At the HSE03 level, Al1 Ga1 In1 O6 Sc1 (R3) shows a calculated maximum gap around the Fermi energy of 4.679 eV and a calculated energy gap between occupied and unoccupied states of 4.679 eV. At the PBE level, a sheet of Bi2 Sb2 Se3 Te3 shows a calculated maximum gap around the Fermi energy of 0.882 eV and a calculated energy gap between occupied and unoccupied states of 0.882 eV. At the mBJ level, neutral hydrogen in an interstitial position (H_i) in Al3 N4 Sc1 (Pm-3m) (32 atoms/cell) shows a calculated maximum gap around the Fermi energy of 3.172 eV and a calculated energy gap between occupied and unoccupied states of 0.000 eV. At the SCAN level, a neutral Se vacancy (site 3 of 6) in Sn2Ge2SSe3 (Pm) (32-atom cell) shows a calculated maximum gap around the Fermi energy of 0.239 eV and a calculated energy gap between occupied and unoccupied states of 0.239 eV. According to HSE06@PBE, an aluminum dopant on a gallium site (AlGa) (site 3 of 4) in As5 Ga6 Sb1 (R3) (1 out of 12) has a calculated maximum gap around the Fermi energy of 1.021 eV and a calculated energy gap between occupied and unoccupied states of 1.021 eV. At the HSEsol level, Hf1 O4 Ti1 (Pc) shows a calculated maximum gap around the Fermi energy of 4.586 eV and a calculated energy gap between occupied and unoccupied states of 4.586 eV. Measurements on Hf1 O4 Ti1 (orthorhombic, Pbcn) find an optical gap of 3.42 eV (nanostructure, nanocrystalline sputtered film, allowed indirect transition, optical transmission). According to PBEsol, a nitrogen dopant on an oxygen site (NO) (next to 2 Mg and 4 Zn) in Mg2 O3 Zn1 (I4/mmm) (+0.75% equibiaxial strain parallel to (001), N doping level 16.7%) has a calculated maximum gap around the Fermi energy of 2.132 eV and a calculated energy gap between occupied and unoccupied states of 0.000 eV. According to HSE06, a rhenium dopant on a molybdenum site (ReMo) in Mo1 S4 W1 (P-6m2) (-1% (0001) epitaxial strain, dopant fraction 1/4) has a calculated maximum gap around the Fermi energy of 0.667 eV, a calculated energy gap between occupied and unoccupied states of 0.000 eV, a total spin magnetic moment of the cell of 1 μB and a maximum local spin moment of 0.361 μB. Experiment gives undoped Mo1 S4 W1 (alloy, P63/mmc) a band gap of 1.4 eV (photoluminescence at ambient conditions). According to PBE+D3, a neutral zinc monovacancy (VZn) (site 1 of 2) in 4H-ZnS ((0001)-oriented, in-plane biaxial strain of -1.5%, supercell size 32 atoms) has a calculated maximum gap around the Fermi energy of 2.248 eV and a calculated energy gap between occupied and unoccupied states of 0.000 eV. In experiments on undoped ZnS (4H, P63mc), the band gap is 3.85 eV. At the PBEsol+D3(BJ) level, a neutral Al-on-Ga antisite in GaAl3O6 (R3) (40-atom cell) shows a calculated maximum gap around the Fermi energy of 5.215 eV and a calculated energy gap between occupied and unoccupied states of 5.215 eV. Measurements on GaAl3O6 (alloy, R-3c) find a band gap of 7.88 eV (film, XPS energy-loss onset). At the PBEsol level, a neutral magnesium monovacancy (VMg) (site 2 of 2) in Ge1 Mg2 O6 Ti1 (R3) (40 atoms/cell) shows a calculated maximum gap around the Fermi energy of 3.059 eV and a calculated energy gap between occupied and unoccupied states of 0.095 eV. According to HSE06, a neutral O vacancy (site 2 of 4) in Bi2Al4O9 (Pbam) (30-atom cell) has a calculated maximum gap around the Fermi energy of 2.041 eV and a calculated energy gap between occupied and unoccupied states of 1.764 eV. At the r2SCAN+D3(BJ) level, 15R-SiC shows a calculated maximum gap around the Fermi energy of 2.337 eV and a calculated energy gap between occupied and unoccupied states of 2.337 eV. As measured, it has a band gap of 3.0 eV (15R, indirect). At the HSE06 level, a neutral sulfur monovacancy (VS) (next to 1 Mg and 3 Zn) in Cd2 Mg1 S4 Zn1 (P3m1) (32 atoms/cell) shows a calculated maximum gap around the Fermi energy of 1.941 eV and a calculated energy gap between occupied and unoccupied states of 1.941 eV. According to rSCAN, an oxygen dopant on a nitrogen site (ON) (3-fold site) in B2 Ga1 N3 (Imm2) (1 out of 15) has a calculated maximum gap around the Fermi energy of 2.846 eV and a calculated energy gap between occupied and unoccupied states of 0.000 eV. At the r2SCAN level, an arsenic dopant on a sulfur site (AsS) in 2H-MoS2 (1 out of 16) shows a calculated maximum gap around the Fermi energy of 0.569 eV and a calculated energy gap between occupied and unoccupied states of 0.000 eV. According to mBJ, SnGeC2 (P3m1) has a calculated maximum gap around the Fermi energy of 2.024 eV and a calculated energy gap between occupied and unoccupied states of 2.024 eV. According to PBEsol, a sheet of B1 N1 has a calculated maximum gap around the Fermi energy of 4.613 eV and a calculated energy gap between occupied and unoccupied states of 4.613 eV. At the r2SCAN+rVV10 level, neutral hydrogen in an interstitial position (H_i) in 1T-HfS2 (P-3m1) (27 atoms/cell) shows a calculated maximum gap around the Fermi energy of 1.181 eV and a calculated energy gap between occupied and unoccupied states of 0.000 eV. Experimentally, undoped HfS2 (1T octahedral layered, P-3m1) has a band gap of 1.96 eV. At the LDA level, a neutral Al-on-In antisite in In2GaAlO6 (P-6m2) (40-atom cell) shows a calculated maximum gap around the Fermi energy of 1.657 eV and a calculated energy gap between occupied and unoccupied states of 1.657 eV. According to r2SCAN, O4 Sc1 Ta1 (C2/c) has a calculated maximum gap around the Fermi energy of 4.280 eV and a calculated energy gap between occupied and unoccupied states of 4.280 eV. At the HSEsol level, a neutral sulfur monovacancy (VS) (site 1 of 3) in Mo4 S3 Se5 (P3m1) (36 atoms/cell) shows a calculated maximum gap around the Fermi energy of 0.294 eV and a calculated energy gap between occupied and unoccupied states of 0.294 eV. According to HSEsol, SnGeSiN4 (P21/m) has a calculated maximum gap around the Fermi energy of 3.168 eV and a calculated energy gap between occupied and unoccupied states of 3.168 eV. According to HSE06@PBE, a fluorine dopant on an oxygen site (FO) (site 3 of 4) in monoclinic CsHSO4 (1 out of 16) has a calculated maximum gap around the Fermi energy of 2.913 eV, a calculated energy gap between occupied and unoccupied states of 2.817 eV, a total spin magnetic moment of the cell of 1 μB and a maximum local spin moment of 0.233 μB. At the AM05 level, a neutral As vacancy in InAs (P3m1) (under +2% of biaxial strain in the (0001) plane, 36-atom cell) shows a calculated maximum gap around the Fermi energy of 0.503 eV and a calculated energy gap between occupied and unoccupied states of 0.000 eV. Experiment gives undoped InAs (zinc blende, F-43m) a band gap of 0.42 eV. According to GFN1-xTB (tight binding), a neutral tungsten-on-molybdenum antisite (WMo) in Mo1 Se4 W1 (P-3m1) (36 atoms/cell) (remark: doubtful: it relaxed to a cell whose proportions differ from the given one's by over 8%) has a calculated maximum gap around the Fermi energy of 1.028 eV and a calculated energy gap between occupied and unoccupied states of 1.028 eV. In the lab, Mo0.5W0.5Se2 (monolayer, P63/mmc) shows an optical gap of 1.63 eV (monolayer, 12 K, photoluminescence). At the PW91 level, C substituting for N (site 4 of 4) in GeSi2N4 (Cc) (1 in 16) shows a calculated maximum gap around the Fermi energy of 1.676 eV and a calculated energy gap between occupied and unoccupied states of 0.912 eV. According to vdW-DF-cx, S1 Se1 Sn1 (P-3m1) has a calculated maximum gap around the Fermi energy of 0.671 eV and a calculated energy gap between occupied and unoccupied states of 0.671 eV. When S1 Se1 Sn1 (alloy, P-3m1) is measured, the band gap is 1.59 eV (nanostructure, diffuse reflectance). At the HSE06 level, Al3 Ga1 N4 (Pm) shows a calculated maximum gap around the Fermi energy of 4.932 eV and a calculated energy gap between occupied and unoccupied states of 4.932 eV. Experiment gives Al0.75Ga0.25N (alloy, wurtzite, P63mc) a band gap of 5.25 eV (film, 300 K, deep-UV photoluminescence). At the WC level, a tellurium dopant on a chlorine site (TeCl) in rock-salt CsCl (Fm-3m) (1 out of 16) shows a calculated maximum gap around the Fermi energy of 3.545 eV and a calculated energy gap between occupied and unoccupied states of 0.000 eV. Measurements on undoped CsCl (CsCl type, Pm-3m) find a band gap of 8.3 eV (mostly low-temperature values). At the PBEsol level, a germanium dopant on a phosphorus site (GeP) (site 4 of 5) in As1 Ga4 In2 P5 (Pm) (10% Ge substitution) shows a calculated maximum gap around the Fermi energy of 0.556 eV and a calculated energy gap between occupied and unoccupied states of 0.000 eV. At the HSE06 level, a neutral S vacancy in CaSO4 (F-43m) (24-atom cell) (remark: doubtful) shows a calculated maximum gap around the Fermi energy of 3.432 eV.